Q: What does PBE+D3(BJ) give for MgO4Sn2Zn (space group P4/nmm)?
A: The ΔEf is -1.52 eV/atom.

Q: What does rVV10 give for CPbSiTe (space group R3m)?
A: The ΔEf is 0.61 eV/atom.

Q: What does DFT-PBEsol give for Nb3CN (space group R3m)?
A: The computed band gap is 0.00 eV.

Task: estimate the DFT-PBEsol result for Cu6TaVSe8 (space group P-4m2) (-1% biaxial strain in the (001) plane).
Answer: me* 1.27 m_e

Q: What does DFT-PBE give for AuPdZn2 (space group Fm-3m)?
A: The D_calc is 11.82 g/cm³, the avg. NN distance rNN is 2.706 Å, the a is 6.249 Å and the average distance from the Pd site to its 8 nearest neighbors is 2.706 Å.

Task: estimate the DFT-PBE result for InNi2Sr2 (space group C2/c).
Answer: volume 24.0 Å3/atom

Q: What does SevenNet-l3i5+D3(BJ) (machine-learned potential) give for GeHfN4O2Si2 (space group P1)?
A: The volume is 13.5 Å3/atom.

Q: What does SevenNet-l3i5 (machine-learned potential) give for As2In3Sb (space group P3m1) (remark: without LO-TO splitting)?
A: The highest-frequency Γ mode without LO–TO splitting is 194 cm⁻¹.

Task: estimate the RPBE+D3 result for GaBNP (space group P-6m2) (-1.2% biaxial strain in the (0001) plane).
Answer: computed direct gap Eg,dir 0.541 eV

Q: What does MACE-MPA-0 (machine-learned potential) give for BaCaO6Sn2 (space group Fm-3m)?
A: The B0 is 143 GPa.

Task: estimate the DFT-PBEsol result for AlGaMn6 (space group Cmmm) (+2.4% biaxial (001) strain at constant perpendicular cell length).
Answer: avg. NN distance rNN 2.579 Å, minimum first-shell coordination distance d_min of Ga 2.579 Å and distance from Ga to its farthest first-shell neighbor 2.699 Å

Q: What does DFT-PBE give for Ga3Ta (space group I4/mmm) (at 9 GPa)?
A: The change in cell volume is -5.869 %.

Task: estimate the WC result for a sheet of ZrTe5 (+2.4% biaxial strain in its plane) (remark: doubtful).
Answer: work function 4.58 eV

Q: What does DFT-PBEsol give for Li2NbO6Ta (space group R3) (at 4 GPa)?
A: The computed direct gap Eg,dir is 3.668 eV.

Task: estimate the PET-MAD-S 1.6 (machine-learned potential) result for Si3Sn (space group P3m1).
Answer: volume 23.6 Å3/atom

Task: estimate the DFT-PBE result for Cl6Cs2LaTl (space group Fm-3m).
Answer: D_calc 3.354 g/cm³, avg. NN distance rNN 3.086 Å, a 11.76 Å and average distance from the Tl site to its 6 nearest neighbors 3.106 Å

Task: estimate the DFT-PBEsol result for HfTa3Si4 (space group Pmm2).
Answer: density of states within about 0.2 eV of the Fermi energy 0.408 states/eV per atom

Task: estimate the DFT-r2SCAN result for Ba2Cu3LuO6 (space group P4/mmm) (-2% biaxial strain parallel to (110)).
Answer: a 3.806 Å, unit-cell parameter c 11.69 Å, D_calc 7.222 g/cm³, avg. NN distance rNN 2.047 Å, minimum first-shell coordination distance d_min of Cu 1.786 Å and distance from Cu to its farthest first-shell neighbor 1.911 Å
Experimentally, unstrained Ba2Cu3LuO6 (P4/mmm) has a = 3.84, c = 11.841 Å (diffraction).

Q: What does DFT-HSE06 give for HfO8Ti3 (space group P2/m)?
A: The computed band gap is 3.63 eV.

Q: What does optB88-vdW give for WNbS2Se2 (space group P3m1)?
A: The B0 is 53 GPa.

Q: What does GFN1-xTB (tight binding) give for tungsten?
A: The volume is 17.1 Å3/atom.
As measured, W (Im-3m) has a volume of 15.85 Å³/atom (diffraction).

Task: estimate the DFT-r2SCAN result for silica (space group Cc) (remark: doubtful: it includes the strain energy of another functional's geometry).
Answer: ΔEf -3.05 eV/atom
In the lab, it shows a formation enthalpy of -907.4 kJ/mol (298.15 K, assessed thermochemical data).

Q: What does DFT (LDA) give for CrNaSe2 (space group R-3m) (applied [0001]–[1-100] shear of +4.5%)?
A: The net spin moment is 0.75 μ_B/atom.
As measured, unstrained CrNaSe2 (R-3m) has a saturation moment per atom of 0.75 μB (single crystal, in a saturating field, 2 K, SQUID magnetometry).

Q: What does PET-MAD-S 1.6 (machine-learned potential) give for Sc3InAl2N6 (space group Amm2) (remark: without LO-TO splitting)?
A: The highest-frequency Γ mode without LO–TO splitting is 811 cm⁻¹.

Q: What does DFT-PBE give for CdMgSSe (space group Pmm2)?
A: The volume is 26.4 Å3/atom.

Task: estimate the PBE+D3(BJ) result for BrMgNZn (space group R3m).
Answer: me* 0.15 m_e

Q: What does DFT (LDA) give for Ba3Ga3O14Si2V (space group P321)?
A: The computed direct gap Eg,dir is 1.975 eV.

Q: What does PBEsol+U give for 1T-Li2MnO2 (uniaxially strained by +1.5% along [0001])?
A: The frequency of the lowest Γ-point optical mode (negative values denote imaginary frequencies) is 211.6 cm⁻¹.

Task: estimate the DFT-PBE result for Mo3ReS8 (space group Imm2) (applied [001]–[010] shear of +5.4%).
Answer: computed band gap 0.00 eV

Q: What does DFT-PBE give for HfN2V (space group Pmmm) (-0.75% biaxial strain parallel to (001))?
A: The distance from N to its farthest first-shell neighbor is 2.195 Å and the out-of-plane strain ε⊥ for the (001) orientation is 0.262 %.

Task: estimate the SevenNet-0 (machine-learned potential) result for Al5Rh2Ru3 (space group P4/mmm).
Answer: volume 13.6 Å3/atom

Q: What does DFT-PBEsol give for ZrPbS (space group P4/nmm) (-3% biaxial strain in the (001) plane)?
A: The out-of-plane strain ε⊥ for the (001) orientation is 1.386 %.